Calculated properties

crystal; space group; case; theory; calculated band gap [eV]; measured
ilmenite CdSnO₃; R3̄; -; HSE06@PBE; 2.8; band gap = 3.07 eV (ilmenite)
WMoS₂Se₂; -; 2D sheet, uniaxial strain εxx = +1.6%, x ∥ shortest lattice vector; GGA-PBE; 1.4; -
MgZnSe2; Pmn21; -; GGA-PBEsol; 1.8; -
Sr₂TiNbS₆; P4/mmm; -; PW91; 0.0; -
Ba₂ZnMoO₆; Fm3̄m; -; GGA-PBEsol; 2.2; -
β-Ga₂O₃; C2/m; uniaxial [010] strain of +1%; HSE06@PBE; 3.6; unstrained Ga2O3 (beta, monoclinic, C2/m): band gap = 4.6 eV (powder, 300 K, diffuse reflectance)
SnSi₄C₅; P3m1; -; GFN1-xTB (tight binding); 2.0; -
ZrTiMo₂Si₄; Pmm2; uniaxial [001] strain of -1%; r²SCAN; 0.0; -
ZrMoCN; P3m1; uniaxial [0001] strain of -3%; r²SCAN+rVV10; 0.0; -
Na₄Mg₂SeS₃; Fmm2; uniaxial strain ∥ [010]: +4.5%, transverse dimensions constant; LDA; 2.2; -
InGaO₃; Cm; uniaxial [001] strain of +1.6%; HSE06@PBE; 2.7; unstrained InGaO3 (β-Ga2O3 type, C2/m): band gap = 3.3 eV (approximate)
Ge₂CdZnO₄; Pm; -; LDA; 0.8; -